GaNiRu2Y4 in No. 166 / PBEsol / volume 19.6 Å^3/atom
Ti2Ag in I4/mmm / PBEsol / volume 16.6 Å^3/atom
Au6PdHf in No. 12, C2/m-ordered, unlike-pair fraction 83% / r2SCAN / volume 17.5 Å^3/atom
C19H15NO6S4 in No. 2, under 0.5 GPa / MACE-MPA-0+D3(BJ) (machine-learned potential) / volume 11.4 Å^3/atom [experimental value: C19H15NO6S4 (P-1) at ambient pressure: volume = 11.40 Å³/atom (300 K, diffraction)]
YNiGe2 in Cmcm / r2SCAN / volume 17.6 Å^3/atom
Ir3Pd3Cr2 in No. 69 / PBEsol / volume 13.7 Å^3/atom
Ga3In2P4As in No. 8, under 4 GPa / HSE06 / volume 21.8 Å^3/atom
In3Au4Sb3 in No. 156, (0001) biaxial strain, ε = -1% / PBEsol / volume 23.4 Å^3/atom
AgCoBa2N in No. 123 / r2SCAN / volume 23.7 Å^3/atom
AlZr3N in No. 63, uniaxial [010] strain of +3% / r2SCAN+rVV10 / volume 17.6 Å^3/atom
ScLuC3N6 in No. 8 / r2SCAN / volume 11.5 Å^3/atom
HfZr2N in Immm / PET-OMat-S (machine-learned potential) / volume 18.1 Å^3/atom
HgCd3S2Se2 in No. 160 / HSE06 / volume 27.4 Å^3/atom
NiPtCoFe in No. 47, (001) biaxial strain, ε = +0.5% / EAM (force field) / volume 11.8 Å^3/atom
Bi2MnSr in No. 119, under 3 GPa / SevenNet-l3i5 (machine-learned potential) / volume 27.8 Å^3/atom [experimental value: Bi2MnSr (I4/mmm) at ambient pressure: volume = 30.32 Å³/atom (diffraction)]
NiTa4 in No. 87 / HSEsol / volume 16.3 Å^3/atom
C49 zirconium disilicide, under 20 GPa / LDA / volume 14.3 Å^3/atom [experimental value: ZrSi2 (Cmcm) at ambient pressure: volume = 16.79 Å³/atom (diffraction)]
FeW4 in No. 87 / PBEsol / volume 14.9 Å^3/atom
Pt3MnLa2As4 in No. 115, ferromagnetic / r2SCAN / volume 19.9 Å^3/atom
Mn7Pd3 in No. 12 / PBEsol (remark: doubtful) / volume 12.8 Å^3/atom
Pd2IrGe4 in No. 2, uniaxial [001] strain of +1% / PBEsol (remark: doubtful: it relaxed to a cell whose proportions differ from the given one's by over 8%) / volume 16.3 Å^3/atom
Sr2MgAl7 in P-4m2 / LDA / volume 21.7 Å^3/atom
Al8Cu3Ti in No. 21, under 3 GPa / PBEsol / volume 15.1 Å^3/atom
Sn4AgAuPd4 in No. 6 / r2SCAN+rVV10 / volume 19.2 Å^3/atom
hafnium oxysulfide (HfOS) in No. 198 / PET-OMat-S (machine-learned potential) / volume 15.4 Å^3/atom
InAuGeSe2S2 in No. 5 / PET-OMat-S (machine-learned potential) / volume 25.6 Å^3/atom
zinc tungstate (ZnWO4) in No. 88 / PBEsol / volume 10.9 Å^3/atom [experimental value: ZnWO4 (P2/c): volume = 11.07 Å³/atom (293 K, diffraction)]
V2Pt3 in Cmcm / PET-OMat-S (machine-learned potential) / volume 14.6 Å^3/atom
Al2InSc4N7 in No. 166 / r2SCAN / volume 10.7 Å^3/atom
Ir4La2GeSi3 in No. 115, (001) biaxial strain, ε = -2.4% / PET-OMat-S (machine-learned potential) / volume 17.7 Å^3/atom
cadmium indate (CdIn2O4) in No. 160 / r2SCAN+D3(BJ) / volume 13.8 Å^3/atom [experimental value: CdIn2O4 (Fd-3m): volume = 13.75 Å³/atom (diffraction)]
Au2NiCo3Mn2N in No. 42, (001) biaxial strain, ε = -2.25% / r2SCAN / volume 12.0 Å^3/atom